BaVNiP2 [I-4m2, no. 119], +1.6% biaxial strain in the (110) plane, other dimensions held by SevenNet-0 (machine-learned potential) (remark: without LO-TO splitting) → highest optical phonon frequency at Γ 309 cm⁻¹
Ta7Mo [Cmmm], -1.6% biaxial strain in the (010) plane by r2SCAN (remark: without LO-TO splitting) → highest optical phonon frequency at Γ 207 cm⁻¹
alpha-cristobalite GeO2 [P4_12_12, no. 92] by r2SCAN+D3(BJ)-ATM (remark: without LO-TO splitting) → highest optical phonon frequency at Γ 943 cm⁻¹; vs experiment: GeO2 (rutile-type, P42/mnm): highest zone-centre phonon 873 cm⁻¹ (300 K, micro-Raman spectroscopy)
SrLaSi2 [Cmcm, no. 63] by PBEsol (remark: without LO-TO splitting) → highest optical phonon frequency at Γ 353 cm⁻¹
Sc2InN3 [Immm, no. 71], at 5 GPa by r2SCAN (remark: without LO-TO splitting) → highest optical phonon frequency at Γ 577 cm⁻¹
V3In [Pm-3n, no. 223] by PET-OMAD-S (machine-learned potential) (remark: without LO-TO splitting) → highest optical phonon frequency at Γ 246 cm⁻¹
CoSi2 [I4/mcm, no. 140], at 1.5 GPa by PET-OMAD-S (machine-learned potential) (remark: without LO-TO splitting) → highest optical phonon frequency at Γ 430 cm⁻¹
GaB3As3Bi [P3m1] by PET-OMAD-S (machine-learned potential) (remark: without LO-TO splitting) → highest optical phonon frequency at Γ 642 cm⁻¹
MgZn4Se2Te3 [R3m, no. 160], -2% uniaxial strain along [1-100] by SevenNet-l3i5 (machine-learned potential) (remark: without LO-TO splitting) → highest optical phonon frequency at Γ 264 cm⁻¹
1T-SnS2, +1.6% biaxial strain in the (10-10) plane by CHGNet 0.3.0+D3(BJ) (machine-learned potential) (remark: without LO-TO splitting) → highest optical phonon frequency at Γ 265 cm⁻¹; vs experiment: unstrained SnS2 (P-3m1): highest zone-centre phonon 339 cm⁻¹ (single crystal, room-temperature far-infrared reflectivity)
NaBSiS4 [I-4, no. 82] by PET-OMAD-S (machine-learned potential) (remark: without LO-TO splitting) → highest optical phonon frequency at Γ 640 cm⁻¹
La3Zn2Ga [P4/mmm, no. 123], +1.5% biaxial strain in the (100) plane by PBEsol (remark: without LO-TO splitting) → highest optical phonon frequency at Γ 122 cm⁻¹